Calculated properties

alpha-AgGaO2 in R-3m, Ge substituting for Ag, 1 in 7 by TM (remark: doubtful) → net spin magnetization integrated over the cell 0.490 μB, max. atomic spin moment ms 0.117 μB
Ni3AuSn2Bi in P1 by HSE → DOS within ~0.4 eV of EF 0.350 states/eV per atom
SnPtO₄ in I4₁md, (110) slab, slab thickness = 9.3 Å by r2SCAN+rVV10 → calculated band gap 0.6 eV
ferroelectric LiTaO₃, Ba_Ta, 1-in-8 replacement by r²SCAN → calculated largest gap near EF 2.415 eV, calculated energy separation between the highest filled and lowest empty states 1.172 eV; vs experiment: undoped LiTaO3 (R3c): band gap 4.71 eV (UV absorption edge)
HfZr₃NbN₅ in I4mm by HSE (remark: doubtful: it includes the strain energy of another functional's geometry) → E_f -1.7 eV/atom
YScInN3 in P4/nmm, neutral Y vacancy, 48-atom cell, from the pure elements by vdW-DF3-opt1 (remark: doubtful: it includes the strain energy of another functional's geometry) → E_f 9.1 eV
InSbS in Cm by LDA → average volume per atom 26 A^3/atom
WC-type HfS, (112̄0) slab, slab thickness = 8.4 Å by TASK → calculated band gap 0.0 eV
Zr₂TiO₄ in Fmmm by r²SCAN → average volume per atom 12 A^3/atom
Ba3Mg3Au6Zn2Cd in C2 by SG4 (remark: doubtful: it includes the strain energy of another functional's geometry) → E_f -0.5 eV/atom
Sc₂Pt₃Al in R3̄m, Sc_Al⁰, 24-atom supercell by r²SCAN → DOS within ~0.4 eV of EF 0.539 states/eV per atom
SnGeSi2O8 in P-4, neutral Si vacancy, 48-atom cell by WC → net spin magnetization integrated over the cell 4 μB, max. atomic spin moment ms 0.937 μB
Pd₂CdIn₅ in Amm2 by GGA-PBEsol → DOS within ~0.4 eV of EF 0.319 states/eV per atom
TiPd₁₄Sn in P4/mmm, V_Pd⁰ (site 4 of 5), 32-atom cell, μi = μi(pure element) by GGA-PBEsol → E_f 1.2 eV
TaCo₆Al₅ in Cmmm, (010) slab, slab thickness = 6.1 Å by GGA-PBEsol → DOS within ~0.2 eV of EF 0.893 states/eV per atom, max. atomic spin moment ms 0.000 μB
ScZrBi, film, in (001) orientation,, ≈8-Å-thick layer, indices in the ordered crystal's lattice basis by r²SCAN → calculated band gap 0.0 eV
TaNb₇As₂P₆ in Cm, V_Nb⁰ (site 2 of 7), 32-atom supercell by r2SCAN+SOC → DOS within ~0.4 eV of EF 0.419 states/eV per atom
Sr6AsPSb2 in Pmm2 by r²SCAN → directionally averaged hole effective mass (harmonic mean) 0.851 m_0, enthalpy of mixing ΔH_mix from the Pmmn end members Sr₃AsSb and Sr₃PSb 0.931 meV per atom
K₂NaCrF₆ in Fm3̄m, (110) slab, slab thickness = 8.8 Å by HISS (remark: doubtful: it includes the strain energy of another functional's geometry) → surface energy per unit area 0.5 J m-2
MgAgZn₂ in I4̄m2, (100) slab, slab thickness = 8.2 Å by GGA-PBEsol → work function Φ 4.1 eV
monoclinic WO₃ in P2₁/c by HSE → calculated largest gap near EF 2.670 eV, calculated energy separation between the highest filled and lowest empty states 2.670 eV; vs experiment: band gap 2.8 eV (approximate)
TaNb₇As₃P₅ in C2, V_P⁰ (site 1 of 3), 32-atom cell, μi = μi(pure element) by r2SCAN+SOC → E_f 4.6 eV
V₂Te₃, two-dimensional structure by optB88-vdW → DOS within ~0.4 eV of EF 0.669 states/eV per atom
Cs₂Rb₂Cd₄Sb₃As in I4mm by vdW-DF-cx → calculated band gap 0.0 eV
CsCoC₄O₄ in I4̄, V_C⁰, 40-atom supercell by r²SCAN → net spin magnetization integrated over the cell 2 μB, max. atomic spin moment ms 1.324 μB
Cs₂Al₂P₂S in C2/m, P_S⁰, 35-atom supercell by HISS → calculated largest gap near EF 1.904 eV, calculated energy separation between the highest filled and lowest empty states 1.904 eV, net spin magnetization integrated over the cell 1 μB, max. atomic spin moment ms 0.469 μB
Pd₃AsSe in C2/m, (001) slab, slab thickness = 12.8 Å by HSEsol → work function Φ 5.1 eV
GeS in R3m, (112̄0) slab, slab thickness = 9.4 Å by HSE06@PBE → calculated band gap 1.1 eV; vs experiment: bulk GeS (Pnma): band gap 1.59 eV (single crystal, room-temperature absorption)
TiNb₈ in C2/m by r²SCAN → calculated band gap 0.0 eV
Hf₅Rh₄Cu in P4/mmm, (110) slab, slab thickness = 4.6 Å by optB88-vdW → work function Φ 4.3 eV
Pt₂Te in P6₃/mmc, I_Te, 1-in-8 replacement by vdW-DF3-opt1 → DOS within ~0.4 eV of EF 0.491 states/eV per atom
Hf₆NiPd₅Ga₆ in P6̄, intermediate defect pair by HSE (remark: doubtful: it includes the strain energy of another functional's geometry) → pair interaction energy (negative = attractive) -0.038 eV